According to PET-OMat-S (machine-learned potential), L21 AlFe$_{2}$Nb (+0.75% biaxial strain in the (001) plane) has a lowest ω$_{opt}$(Γ) (< 0 if imaginary) of 220.9 cm⁻¹. According to rigid-ion Morse (force field), ordered Ge$_{0.5}$Sn$_{0.5}$O$_{2}$ in Cmmm has a cell volume per atom of 10.6 A^3/atom. At the revTPSS level, Rb2Hf2O5 in P4/mmm (remark: doubtful: it includes the strain energy of another functional's geometry) shows a heat of formation of -2.74 eV/atom. According to MACE-MPA-0+D3(BJ) (machine-learned potential), ordered Mg$_{0.4}$Zn$_{0.6}$O in Imm2 (-1% biaxial strain in the (010) plane) has a strain-induced change in total energy of 1.638 meV/atom and a mean in-plane stress σ$_{∥}$ (positive = tensile) of -2.181 GPa. As measured, SrTiO3 (Pm-3m) has a highest zone-centre phonon of 546 cm⁻¹ (cubic perovskite, earlier experimental reports). According to PET-OMat-S (machine-learned potential), cubic strontium titanate in Pm$\bar{3}$m (remark: without LO-TO splitting) has a highest optical phonon frequency at Γ of 509 cm⁻¹. At the GGA-PBEsol level, an isolated sheet of carbon (C) (-1.6% biaxial strain in its plane) (remark: without LO-TO splitting) shows a highest optical phonon frequency at Γ of 1686 cm⁻¹. At the GGA-PBE level, Al$_{4}$Cu$_{3}$NiTi$_{4}$ in Pm (-0.75% biaxial strain in the (001) plane) shows a net spin moment of 0.34 μ_B/atom. At the GGA-PBE level, ordered Ta$_{1.5}$Nb$_{0.5}$O$_{5}$ in Pm (+4.5% shear strain between [100] and [010]) shows a CBM effective mass of 0.67 m₀. As measured, unstrained NiGe (Pnma) has a volume of 13.40 Å³/atom (diffraction). At the GGA-PBEsol level, orthorhombic NiGe in Pnma (-1.6% biaxial strain in the (100) plane) shows a cell volume per atom of 12.9 A^3/atom. According to GGA-PBEsol, GaIn$_{3}$P$_{3}$As in R3m (-2% biaxial strain in the (0001) plane) has a cell volume per atom of 24.0 A^3/atom. According to LDA, GaBS2 in P-6m2 has a reciprocal of the direction-averaged inverse hole effective mass of 0.730 m₀. According to r²SCAN, bismuth trifluoride (BiF$_{3}$) in Pm$\bar{3}$m has a CBM effective mass of 0.46 m₀.